{"formula": "K2ScRuO6", "sg": "Fm-3m, cubic", "xc": "GGA-PBEsol", "enthalpy of formation [eV per atom]": -1.86}
{"formula": "scheelite-type SrMoO4", "xc": "GGA-PBEsol", "cell volume per atom [A^3/atom]": 14.4, "measured": "volume = 14.55 Å³/atom (diffraction)"}
{"formula": "CsTmS2", "sg": "R-3m", "xc": "LDA (VWN)", "net magnetization [μ_B/atom]": 0.50}
{"formula": "MoAu3", "sg": "I4/mmm, tetragonal", "xc": "EAM (force field)", "remark": "doubtful: it relaxed to a cell whose proportions differ from the given one's by over 8%; without LO-TO splitting", "highest Γ-point phonon frequency [cm⁻¹]": 144}
{"formula": "Cr2Ru", "sg": "Fd-3m, cubic", "case": "at 4.5 GPa", "xc": "PBEsol+DMFT", "largest local d moment surviving at long times in the paramagnet [μB]": 0.157, "maximum equal-time d-shell moment [μB]": 1.914, "effective mass enhancement": 1.229}
{"formula": "Hf2CoRh", "sg": "P4/mmm", "xc": "r2SCAN-L", "average DOS within approximately ±0.2 eV of the Fermi level [states/eV per atom]": 0.981, "average electron speed at the Fermi level [10⁵ m/s]": 3.895}
{"formula": "Nb2Fe3Mo", "sg": "R-3m, rhombohedral", "xc": "r²SCAN", "enthalpy of formation [eV per atom]": 0.22}
{"formula": "Xe", "sg": "Fm-3m, cubic", "case": "face-centered cubic starting structure", "xc": "rVV10", "calculated E_g [eV]": 5.73, "measured": "Xe (solid, Fm-3m): band gap = 9.33 eV"}